We ran r2SCAN on CaIrO3 [P6_322] and found that its computed band gap is 0.0 eV. In experiments on CaIrO3 (post-perovskite, Cmcm), the band gap is 0.34 eV (resistivity).
When La4YBi5 [I4/m] is calculated with HSE06, the computed band gap is 0.0 eV.
We ran r²SCAN+rVV10 on Cs4NaPu3Br12 [Im-3m] and found that its computed band gap is 0.0 eV.
We ran r²SCAN+rVV10 on SrAuBi3 [Pmn2_1] and found that its computed band gap is 0.0 eV.
When La2(SO4)3 [C2/c] is calculated with HSE06, the computed band gap is 7.4 eV.
When wurtzite MgS is calculated with r2SCAN, the computed band gap is 4.2 eV.
We ran r²SCAN+U on Mg2FeTeO6 [P1] and found that its computed band gap is 1.5 eV.
We ran HSE06 on RbAg4Cu3F12 [Im-3] and found that its computed band gap is 0.0 eV.